PET-OMAD-S (machine-learned potential) run on GaIn3P2Sb2 [Cmm2], at 4 GPa finished: cell volume per atom = 26.5 Å3/atom
r2SCAN run on HfO6Sr2Zr [P2_1/c] finished: cell volume per atom = 13.7 Å3/atom
PBE run on CoMo2NiSi8 [P2/m] finished: cell volume per atom = 14.4 Å3/atom
r²SCAN+SOC run on HgIn [R-3m], +2.4% biaxial strain in the (0001) plane finished: cell volume per atom = 25.6 Å3/atom [experiment: unstrained HgIn (R-3m): volume 24.34 Å³/atom (diffraction)]
PET-OMat-S (machine-learned potential) run on CrCuO2 [C2/m], +1% biaxial strain in the (001) plane (remark: doubtful) finished: cell volume per atom = 11.7 Å3/atom [experiment: unstrained CrCuO2 (R-3m): volume 10.91 Å³/atom (diffraction)]
rev-vdW-DF2 run on CdHgS2 [P3m1] finished: cell volume per atom = 26.3 Å3/atom
MACE-MPA-0 (machine-learned potential) run on HfO2PbS [Pmm2] finished: cell volume per atom = 18.0 Å3/atom
r2SCAN run on cubic Li3Bi [Fm-3m], -2.25% uniaxial strain along [111] finished: cell volume per atom = 18.6 Å3/atom
PET-OMat-S+D3(BJ) (machine-learned potential) run on CsH4LiO5S [Cm] finished: cell volume per atom = 12.5 Å3/atom [experiment: volume 12.84 Å³/atom (diffraction)]
PET-MAD-S 1.6 (machine-learned potential) run on Hf3N5Zr2 [C2/m], -2% uniaxial strain along [100] finished: cell volume per atom = 11.8 Å3/atom
PBE+U+D3(BJ)-ATM run on shcherbinaite (O5V2) finished: cell volume per atom = 13.1 Å3/atom [experiment: volume 12.91 Å³/atom (diffraction)]
PBEsol run on SSeZn2 [P3m1] finished: cell volume per atom = 20.7 Å3/atom
PBE+D3(BJ) run on Se2Zr [P-3m1] finished: cell volume per atom = 24.2 Å3/atom
PBE run on CrFeNi2P2 [P-62m], -1.5% biaxial strain in the (0001) plane finished: cell volume per atom = 11.1 Å3/atom
PET-MAD-S 1.6 (machine-learned potential) run on CSn7 [P3m1] finished: cell volume per atom = 30.4 Å3/atom
MACE-MPA-0+D3(BJ) (machine-learned potential) run on Bi2CaO6Sn [R-3], +0.75% biaxial strain in the (0001) plane finished: cell volume per atom = 15.3 Å3/atom
PET-OMAD-S (machine-learned potential) run on Nb2O5 [Cmmm] finished: cell volume per atom = 13.8 Å3/atom [experiment: Nb2O5 (C2/c): volume 11.91 Å³/atom (diffraction)]
PBE run on Co3O4 [Fd-3m] finished: cell volume per atom = 9.5 Å3/atom [experiment: volume 9.37 Å³/atom (diffraction)]
PBE run on tetragonal O2Zr, +3% biaxial strain in the (001) plane finished: cell volume per atom = 12.1 Å3/atom [experiment: unstrained O2Zr (P42/nmc): volume 11.16 Å³/atom (diffraction)]
PBE run on Co6GeSi [P4/mmm] finished: cell volume per atom = 11.0 Å3/atom
MACE-MPA-0 (machine-learned potential) run on HfNb4N5 [I4/mmm], +1.5% uniaxial strain along [001] finished: cell volume per atom = 11.3 Å3/atom
MS2 run on I4LiNa3 [P-43m] finished: cell volume per atom = 41.1 Å3/atom
PBE run on Lu3Ho2Ni2In4 [Pbam] finished: cell volume per atom = 22.7 Å3/atom
PBEsol run on GaO7ScSi2 [C2], at 15 GPa finished: cell volume per atom = 10.0 Å3/atom
MACE-MPA-0 (machine-learned potential) run on HgLa3 [I4/mmm] finished: cell volume per atom = 31.3 Å3/atom
r2SCAN run on GeO8Si2W [P3] finished: cell volume per atom = 17.9 Å3/atom
PBE run on Ni2PtRuSi4 [Pm], -1.5% uniaxial strain along [100] finished: cell volume per atom = 13.4 Å3/atom
PBEsol run on O6Si2SrZn [C2/c] finished: cell volume per atom = 11.7 Å3/atom
PBEsol run on AgAuF4 [I4/mcm] finished: cell volume per atom = 14.6 Å3/atom [experiment: volume 15.12 Å³/atom (diffraction)]
MACE-MPA-0 (machine-learned potential) run on Cd2SSe [P-4m2] finished: cell volume per atom = 28.2 Å3/atom
r2SCAN run on GeOP2Si [P2_1] finished: cell volume per atom = 19.2 Å3/atom
SCAN run on Al5InN6 [P3m1], at 5 GPa finished: cell volume per atom = 10.9 Å3/atom